Simulation summary

## Mo3Ru3P2 in No. 6, external pressure of 2 GPa
DFT (r2SCAN) results
density of states N(E) averaged over approximately E_F ± 0.2 eV: 0.667 states/eV per atom

## alpha′-CoFe
WC results
net magnetic moment μ: 2.2 μB/atom
lab value: saturation moment per atom = 2.35 μB (CsCl type (B2), atomically ordered)

## titanium digermanide in No. 71, with the lattice vectors of TiSi2
DFT (PBE) results
average nearest-neighbor distance: 2.650 angstrom
mean distance between the germanium site and the 12 closest atoms: 2.737 angstrom

## HfZrO4 in P-4m2, +1.5% biaxial strain in the (001) plane
DFT-LDA results
unit-cell edge length a: 3.598 angstrom
c-axis lattice parameter: 5.065 angstrom
ρ: 8.452 g cm⁻³
average nearest-neighbor distance: 2.077 angstrom
minimum first-shell coordination distance d_min of Hf: 2.071 angstrom
largest Hf–ligand distance in the first coordination shell: 2.332 angstrom

## LaTiGe3 in No. 194
DFT (PBE) results
ρ: 6.514 g cm⁻³
average nearest-neighbor distance: 2.719 angstrom
unit-cell edge length a: 6.342 angstrom
c-axis lattice parameter: 5.924 angstrom
mean distance between the titanium site and the 6 closest atoms: 2.622 angstrom
lab value: a = 6.3, c = 5.915 Å (powder X-ray diffraction)

## InGa3As2Sb2 in No. 160
DFT (PBE) results
remark: doubtful
density of states N(E) averaged over approximately E_F ± 0.2 eV: 0.034 states/eV per atom

## Ca3In in Fm-3m, +1.5% biaxial strain in the (111) plane, other dimensions held
CHGNet 0.3.0 (machine-learned potential) results
lowest q = 0 optical phonon frequency ν_opt (minus sign if imaginary): 63.04 cm-1

## nickel cobalt sulphide in No. 227, (110) in-plane biaxial strain of -3.6%, no out-of-plane cell relaxation
DFT (PBEsol) results
density of states N(E) averaged over approximately E_F ± 0.4 eV: 0.445 states/eV per atom
direction-averaged in-plane stress σ_ip (positive for tension): -14.77 GPa